Simulation summary

- hexagonal Co9 Ir1 Rh2 (space group P-62m), biaxial ε∥ = +1.5%, (0001) plane: PBE strain normal to the (0001) plane -0.913 %
- trigonal C1 Mo1 Pb1 Sn1 (space group P3m1): SCAN (remark: doubtful: it includes the strain energy of another functional's geometry) energy of formation 1.0 eV/atom
- rhombohedral Cd2 Se3 Te2 Zn3 (space group R3m): PBEsol lattice constant a 4.223 Å, lattice constant c 52.20 Å, density 5.641 g/cm³, mean distance to the nearest neighbour 2.540 Å
- ScGaN2 (space group P4/mmm), +1.6% uniaxial strain along [110], other dimensions held: HSE03 calculated smallest direct gap 0.862 eV
- orthorhombic Be3 Cd1 Hg1 Se5 (space group Imm2), +2.4% strain applied along the [100] axis: MACE-MPA-0+D3(BJ) (machine-learned potential) volume 21 Å³/atom
- cubic Co1 Ni1 Si1 (space group F-43m): MS2 mean Fermi velocity 2.839 10⁵ m/s
- trigonal Mo1 Se6 Te2 W3 (space group P3m1), biaxial ε∥ = +0.75%, (0001) plane: PBE+D3(BJ) strain normal to the (0001) plane -0.302 %
- monoclinic Ag2 Cu1 O3 (space group C2/c), +1.5% strain applied along the [100] axis: MACE-MPA-0 (machine-learned potential) energy relative to the unstrained cell 0.552 meV/atom, uniaxial stress, positive in tension 0.877 GPa
- L12 FePd3: PBE density of states within about 0.2 eV of the Fermi level 0.915 states/eV per atom, mean Fermi velocity 2.941 10⁵ m/s, spin polarisation near the Fermi level -50.33 %, largest spin moment on one atom 3.292 μB; vs experiment: ordered moment = 2.7 μB (Cu3Au type, for Fe)
- tetragonal ordered In0.5Ga0.5N (space group I-42d): HSE06 calculated smallest direct gap 1.504 eV; vs experiment: In0.5Ga0.5N (alloy, wurtzite, P63mc): band gap = 1.75 eV (film, 295 K, optical absorption)
- layered Li2MnO3, +0.8% strain applied along the [010] axis: LDA (remark: doubtful) mean electron mass 3.48 m_e
- KLaHf2O6 (space group I-42m), +1.5% uniaxial strain along [001]: PBEsol (remark: without LO-TO splitting) top optical phonon 786 cm-1
- trigonal Au2 Ge2 Te5 (space group P-3m1): PBE (remark: doubtful) density of states within about 0.2 eV of the Fermi level 0.394 states/eV per atom
- rhombohedral Sb (space group R-3m), +1% biaxial strain in the (0001) plane: LDA (remark: without LO-TO splitting) top optical phonon 143 cm-1; vs experiment: Sb (R-3m): highest zone-centre phonon = 150 cm⁻¹ (at room temperature, by Raman spectroscopy, on crystalline antimony of 99.999% purity)
- monoclinic Bi1 Nb1 Sn1 (space group Cc): PBE energy of formation 0.0 eV/atom
- monoclinic ordered CdS0.5Te0.5 (space group Cm), biaxial ε∥ = +3%, (010) plane: r2SCAN (remark: doubtful) energy relative to the unstrained cell 12.13 meV/atom
- HfCo6Ge6 (space group P6/mmm), +2.4% biaxial strain in the (0001) plane, other dimensions held: PET-OMat-S (machine-learned potential) energy relative to the unstrained cell 16.76 meV/atom, mean in-plane stress, positive in tension 7.935 GPa
- monoclinic Co1 Ge2 Ni2 Pt1 Si2 (space group Pm): PBEsol density of states within about 0.2 eV of the Fermi level 0.294 states/eV per atom
- trigonal Ge5 Si1 (space group P-3m1), biaxial ε∥ = -2%, (0001) plane: GFN1-xTB (tight binding) (remark: without LO-TO splitting) top optical phonon 337 cm-1
- HfZrTi2O8 (space group C222), +1% biaxial strain in the (100) plane: r2SCAN (remark: doubtful) mean electron mass 0.86 m_e
- trigonal Bi4 Sn1 Te7 (space group P-3m1), biaxial ε∥ = +1.5%, (0001) plane: rev-vdW-DF2 calculated smallest direct gap 0.234 eV
- Ti4CdSnC2 (space group P-6m2): LDA density of states within about 0.2 eV of the Fermi level 0.424 states/eV per atom
- trigonal Bi2 La1 Li3 (space group P-3m1), biaxial ε∥ = -1%, (0001) plane: PBEsol volume 23 Å³/atom; vs experiment: unstrained Bi2 La1 Li3 (P-3m1): volume = 24.06 Å³/atom (200 K, diffraction)
- alpha-scandium: PET-MAD-S 1.6 (machine-learned potential) elastic constant C44 34.94 GPa, Poisson's ratio (Hill average) 0.208, longitudinal speed of sound in a polycrystal 5.649 km/s, transverse speed of sound in a polycrystal 3.430 km/s, elastic Debye temperature 384.7 K; vs experiment: C44 = 27.7 GPa (hcp, single crystal, 298 K), Poisson's ratio = 0.279 (hcp, α, 298 K), longitudinal speed of sound = 5.57 km/s (polycrystal, transducer transit time), transverse speed of sound = 3.07 km/s, Debye temperature = 345.3 K (α, hcp, at 0 K)